Calculated properties

Na2ZnBr4 (No. 65), -1% biaxial strain parallel to (001) by r2SCAN -> average volume per atom 27.4 Å³/atom [observed: unstrained Na2ZnBr4 (Pnma): volume = 29.81 Å³/atom (diffraction)]
NbCu2Al (No. 225) by SCAN -> mean density of states in a window of roughly ±0.2 eV centred on E_F 0.639 states/eV per atom, average Fermi velocity 3.272 10⁵ m/s
Mn3Sn (No. 194) by PBEsol -> average volume per atom 13.2 Å³/atom
Cs2RbFeF6 (No. 87), ferromagnetic order by LDA -> largest single-site spin moment (m_max) 4.110 μB
RuAlCo (Pmm2) by PBEsol+DMFT (remark: not the ground state) -> largest paramagnetic-state d-shell local moment at long times 0.689 μB, maximum equal-time d-shell moment 1.597 μB, mass enhancement m*/m 1.873
Nb2TaVSn4Sb4 (I4mm) by MGGAC -> calculated bandgap 0.00 eV
YO2 (No. 12) by PBEsol -> median ħω of optical transitions 9.146 eV
C12H18Cd2Cl4N6S2 (No. 2) by HSE06+D3(BJ) -> bulk modulus B 13 GPa
Mn2CoGe (No. 216), at p = 8 GPa by mBEEF -> calculated bandgap 0.00 eV
ZrTiVN3 (P-3m1), P-3m1 order with 0% unlike pairs by SevenNet-0 (machine-learned potential) -> ΔH_f -1.43 eV/atom
Au3CuIn2 (P3m1), on the lattice of Au3AgIn2 by HSE06 -> mean density of states in a window of roughly ±0.2 eV centred on E_F 0.250 states/eV per atom
K2NiCl4 (No. 139) by MS0 (remark: doubtful: the run may have ended in a false, metastable or unconverged electronic or spin state) -> calculated bandgap 0.00 eV
PdPtSe2O6 (No. 2) by LDA -> calculated bandgap 0.85 eV
MgPt2Ni (No. 123), spins antiparallel between neighbouring (001) planes by r2SCAN (remark: doubtful) -> average volume per atom 14.1 Å³/atom
NbSnS2Se2 (No. 164), -0.5% biaxial strain parallel to (0001) by v2-sregTM -> mean density of states in a window of roughly ±0.2 eV centred on E_F 0.363 states/eV per atom
Cd2Ga2Sn3 (No. 2) by PBEsol -> average volume per atom 23.7 Å³/atom
Ti3B2O (No. 12) by r2SCAN -> ΔH_f -1.35 eV/atom
MoFeGaC (No. 164) by rMGGAC -> mean density of states in a window of roughly ±0.2 eV centred on E_F 0.619 states/eV per atom, spin polarization near the Fermi level -37.22 %, largest single-site spin moment (m_max) 1.672 μB
Na2ZrSO6 (No. 148) by MACE-MPA-0 (machine-learned potential) -> bulk modulus B 160 GPa
SrMg2Ir4Si4 (No. 121), ε_[100] = -3%, uniaxial by vdW-DF-cx -> mean density of states in a window of roughly ±0.4 eV centred on E_F 0.381 states/eV per atom
C2H12F6N6Ti (No. 12) by r2SCAN0 -> calculated bandgap 5.50 eV
Nb2MoCo (P4/mmm) by SCAN+rVV10 -> mean density of states in a window of roughly ±0.2 eV centred on E_F 0.548 states/eV per atom, average Fermi velocity 4.267 10⁵ m/s, spin polarization near the Fermi level 47.73 %, largest single-site spin moment (m_max) 1.585 μB
Fe2MnNi (No. 225) by revTPSS (remark: doubtful: it includes the strain energy of another functional's geometry) -> ΔH_f 0.18 eV/atom
CdGa3 (No. 65), ε_[010] = -1%, uniaxial by BEEF-vdW (remark: doubtful) -> average Fermi velocity 11.09 10⁵ m/s, strain energy 0.235 meV atom⁻¹
V3IrRh (No. 65) by PET-OMat-S (machine-learned potential) -> average volume per atom 13.8 Å³/atom
Lu2S3 (Pnma), +2% uniaxial strain along [001] by PET-OMat-S (machine-learned potential) -> average volume per atom 20.5 Å³/atom
Zn6Te5Se (No. 23) by PBEsol -> ΔH_f -0.31 eV/atom
alpha-vanadium pentoxide (No. 59), sheared by +0.75% between the [010] and [001] axes by r2SCAN -> ⟨d_NN⟩ 1.697 angstrom, shortest V nearest-neighbour distance 1.590 angstrom, distance from vanadium to the furthest atom in its first coordination sphere 2.033 angstrom
C4H4I2ZnN2 (No. 15) by DD-r2SCANH+SOC -> calculated direct band gap 3.593 eV
TiMoS2Te2 (No. 156) by LDA -> mean density of states in a window of roughly ±0.2 eV centred on E_F 0.410 states/eV per atom
MgCr3VSe8 (No. 160), in the MgCr3VS8 lattice by r2SCAN -> largest single-site spin moment (m_max) 2.916 μB
C20H16 (No. 2) by rVV10 (remark: doubtful: the cell isn't fully relaxed) -> average volume per atom 8.9 Å³/atom [observed: volume = 9.36 Å³/atom (143 K, diffraction)]